Calculated properties

crystal  space group  lab value  theory  volume [Å³/atom]
Ti2Pd2Pt  Cmcm  -  r²SCAN  15.4
MgZn(SO4)2  #14  -  r²SCAN  11.4
BaCdPH  R-3m  -  r²SCAN  23.3
Y6CuTe5  #12  -  r2SCAN+rVV10  28.4
LaCuAu11  #12  -  r²SCAN  18.8
RbHg2VBr8  #2  -  r2SCAN+rVV10  31.6
KSr3Br7  Cmcm  -  r2SCAN+rVV10  36.1
CuI  #129  CuI (F-43m): volume = 29.08 Å³/atom (diffraction)  r2SCAN+rVV10  26.1
Na(N2H4)2(BH4)  Cc  -  r²SCAN  8.3
NiPtSb4  #10  -  r²SCAN  22.5
Zr3Co6Ga2  Im-3m  -  r²SCAN  14.4
C5H8N4O3  #4  volume = 9.63 Å³/atom (295 K, diffraction)  r2SCAN+rVV10  8.9
Rb2Th2S5  #64  -  r2SCAN+rVV10  27.4
La6Zn5Sb  #65  -  r²SCAN  27.4
MnPd14Ga  #123  -  r²SCAN  14.8
Ti6IrAs2  P-62m  -  r²SCAN  16.2